Benchmark for IrBr3 (C2/m)

Cohesive energy. Calculations give 3.4 eV/atom with r²SCAN+rVV10. In the lab it is 3.06 eV per atom (heats of formation).

Volume. Calculations give 26.27 Å³/atom with PBE+D3(BJ), 26.17 Å³/atom with r²SCAN+rVV10, 26.37 Å³/atom with r²SCAN+D3(BJ), 26.8 Å³/atom with rev-vdW-DF2, 26.95 Å³/atom with rVV10 and 26.15 Å³/atom with SevenNet-0+D3(BJ) (machine-learned potential). Measurements give 25.96 Å³/atom (diffraction).

Formation energy. Calculations give -0.599 eV/atom with r²SCAN+D3(BJ), -0.565 eV/atom with rVV10, -0.538 eV/atom with rev-vdW-DF2, -0.517 eV/atom with SevenNet-0+D3(BJ) (machine-learned potential), -0.481 eV/atom with PBE+D3(BJ) and -0.386 eV/atom with r²SCAN+rVV10. In the lab it is -33.1 kcal/mol, or -0.359 eV/atom (formation enthalpy, 298 K) and -177.8 kJ/mol, or -0.4607 eV/atom (formation enthalpy, 298.15 K).

Density. Calculations give 6.85 g/cm³ with r²SCAN+rVV10 and 6.798 g/cm³ with r²SCAN+D3(BJ). Measurements give 6.82 g/cm³ (monoclinic, 298 K).